First-principles data

1. GeSi3 (P-4m2): DFT-PBEsol C33 141.6 GPa, C44 70.01 GPa
2. delafossite ScAgO₂ (R3̄m): DFT-PBEsol C33 356.1 GPa, C44 12.32 GPa, Poisson's ratio (Voigt–Reuss–Hill average) 0.368
3. B₂PAs (P4̄m2): DFT-PBEsol C33 308.8 GPa, C44 165.3 GPa, Poisson's ratio (Voigt–Reuss–Hill average) 0.146, hardness (Vickers, empirical estimate) 21.71 GPa, longitudinal wave speed cL in a polycrystal 9.065 km s⁻¹, aggregate shear-wave velocity VS 5.838 km s⁻¹
4. La₂FeCoSi₂ (P4̄m2): DFT-PBE C33 46.95 GPa, C44 27.83 GPa
5. NaBeAs (P63/mmc): DFT-PBE C33 53.65 GPa, C44 16.70 GPa, Poisson's ratio (Voigt–Reuss–Hill average) 0.204, longitudinal wave speed cL in a polycrystal 5.350 km s⁻¹, aggregate shear-wave velocity VS 3.263 km s⁻¹, θD from the mean sound velocity 401.2 K
6. Sn₂NS (P4/mmm): DFT-PBEsol C33 132.4 GPa, C44 20.20 GPa, Poisson's ratio (Voigt–Reuss–Hill average) 0.326, longitudinal wave speed cL in a polycrystal 4.408 km s⁻¹, aggregate shear-wave velocity VS 2.242 km s⁻¹, θD from the mean sound velocity 276.3 K
7. lonsdaleite (C): DFT-PBEsol C33 1337 GPa, C44 462.0 GPa, Poisson's ratio (Voigt–Reuss–Hill average) 0.076, hardness (Vickers, empirical estimate) 80.45 GPa, longitudinal wave speed cL in a polycrystal 18.12 km s⁻¹, aggregate shear-wave velocity VS 12.27 km s⁻¹ [measured: C (diamond, Fd-3m): Poisson's ratio 0.07 (298 K), longitudinal speed of sound 18.2 km/s (298 K), transverse speed of sound 12.8 km/s; C (phase not stated): Vickers hardness 8000 kgf/mm²]
8. ordered Zr₀.₅Ti₀.₅O₂ (P3̄m1): PBE+D3(BJ) C33 41.12 GPa, C44 4.46 GPa, Poisson's ratio (Voigt–Reuss–Hill average) 0.273
9. NaTlF₄ (R3̄m): DFT-PBE C33 88.24 GPa, C44 32.44 GPa, Poisson's ratio (Voigt–Reuss–Hill average) 0.325, longitudinal wave speed cL in a polycrystal 4.061 km s⁻¹, aggregate shear-wave velocity VS 2.066 km s⁻¹, θD from the mean sound velocity 282.8 K
10. GaS (R3̄m): PBE+D3(BJ) C33 40.63 GPa, C44 10.92 GPa, Poisson's ratio (Voigt–Reuss–Hill average) 0.247
11. Ta4NbC5 (P-6m2): DFT-r2SCAN C33 773.9 GPa, C44 66.78 GPa, Poisson's ratio (Voigt–Reuss–Hill average) 0.307, longitudinal wave speed cL in a polycrystal 6.142 km s⁻¹, aggregate shear-wave velocity VS 3.243 km s⁻¹, θD from the mean sound velocity 477.9 K
12. MgZr₂As₃Cl (P4/mmm): AM05 C33 201.3 GPa, C44 26.62 GPa, Poisson's ratio (Voigt–Reuss–Hill average) 0.276, longitudinal wave speed cL in a polycrystal 5.366 km s⁻¹, aggregate shear-wave velocity VS 2.983 km s⁻¹, θD from the mean sound velocity 354.8 K
13. InGa₂As₃ (P3m1): DFT-r2SCAN C33 137.6 GPa, C44 35.02 GPa, Poisson's ratio (Voigt–Reuss–Hill average) 0.255, hardness (Vickers, empirical estimate) 5.763 GPa, longitudinal wave speed cL in a polycrystal 4.643 km s⁻¹, aggregate shear-wave velocity VS 2.664 km s⁻¹
14. ReMoO₆ (P4/mmm): DFT (LDA) C33 658.4 GPa, C44 64.43 GPa
15. NaLaSn2O6 (P4/mmm): DFT-PBE C33 267.7 GPa, C44 61.18 GPa, Poisson's ratio (Voigt–Reuss–Hill average) 0.280, longitudinal wave speed cL in a polycrystal 6.370 km s⁻¹, aggregate shear-wave velocity VS 3.523 km s⁻¹, θD from the mean sound velocity 489.0 K
16. ordered TlBr₀.₅Cl₀.₅ (P4/mmm): DFT-PBE C33 38.65 GPa, C44 5.95 GPa, Poisson's ratio (Voigt–Reuss–Hill average) 0.329, longitudinal wave speed cL in a polycrystal 2.163 km s⁻¹, aggregate shear-wave velocity VS 1.092 km s⁻¹, θD from the mean sound velocity 115.0 K
17. CSi7 (P-4m2): DFT-PBEsol C33 182.9 GPa, C44 79.89 GPa, Poisson's ratio (Voigt–Reuss–Hill average) 0.247, hardness (Vickers, empirical estimate) 9.942 GPa, longitudinal wave speed cL in a polycrystal 8.846 km s⁻¹, aggregate shear-wave velocity VS 5.130 km s⁻¹
18. NbN (I4₁md): rev-vdW-DF2 C33 615.0 GPa, C44 210.1 GPa, Poisson's ratio (Voigt–Reuss–Hill average) 0.208, longitudinal wave speed cL in a polycrystal 8.829 km s⁻¹, aggregate shear-wave velocity VS 5.363 km s⁻¹, θD from the mean sound velocity 793.2 K [measured: NbN (hexagonal epsilon-NbN, P63/mmc): Poisson's ratio 0.272 (ceramic, 300 K, ultrasonic interferometry), longitudinal speed of sound 8.77 km/s (ceramic, 300 K, ultrasonic interferometry), transverse speed of sound 4.91 km/s (ceramic, 300 K, ultrasonic interferometry), Debye temperature 738 K (ceramic, 300 K, from elastic constants, ultrasonic interferometry)]
19. Cd₃H₄O₅ (P3̄m1): PBEsol+D3 C33 125.4 GPa, C44 13.83 GPa, Poisson's ratio (Voigt–Reuss–Hill average) 0.377
20. YCd₄PO₄ (P4/mmm): DFT-PBE C33 134.7 GPa, C44 29.47 GPa
21. Na₂SnTeO₆ (R3̄): DFT-PBEsol C33 225.0 GPa, C44 58.87 GPa
22. In₂AlSb₃ (P3m1): DFT (LDA) C33 94.32 GPa, C44 22.53 GPa, Poisson's ratio (Voigt–Reuss–Hill average) 0.281, hardness (Vickers, empirical estimate) 3.850 GPa, longitudinal wave speed cL in a polycrystal 3.935 km s⁻¹, aggregate shear-wave velocity VS 2.173 km s⁻¹
23. Ba₄Zr₃SnO₁₂ (P4/mmm): DFT-PBEsol C33 315.7 GPa, C44 87.05 GPa, Poisson's ratio (Voigt–Reuss–Hill average) 0.247, longitudinal wave speed cL in a polycrystal 6.675 km s⁻¹, aggregate shear-wave velocity VS 3.867 km s⁻¹, θD from the mean sound velocity 524.5 K
24. GaScO3 (P3m1): PBE+D3(BJ) C33 68.60 GPa, C44 38.11 GPa, Poisson's ratio (Voigt–Reuss–Hill average) 0.259